First-principles data

Formula & Symmetry & System & measured & Theory & Volume [Å³/atom] \\
\hline
MgRh$_{6}$P$_{4}$ & P-6m2 & - & volume = 13.69 Å³/atom (diffraction) & DFT (PBEsol) & 13.5 \\
Mg$_{2}$Zn$_{2}$S$_{2}$SeTe & P1 & - & - & PET-OMat-S (machine-learned potential) & 24.8 \\
AgAuCuSn & P3m1 & - & - & r2SCAN meta-GGA & 19.7 \\
In$_{2}$AlAs$_{2}$Sb & P3m1 & - & - & DFT (PBE) & 29.7 \\
In2PI & P-6m2 & - & - & DFT-LDA & 33.6 \\
RuCoGaAl & P4mm & - & - & DFT (PBE) & 12.8 \\
YCd$_{3}$ & Fm-3m & pressure: 3 GPa & YCd3 (Fm-3m) at ambient pressure: volume = 25.45 Å³/atom (diffraction) & PET-MAD-S 1.6 (machine-learned potential) & 21.6 \\
Hg3S2Se & P3m1 & at 4 GPa & - & vdW-DF2 & 28.4 \\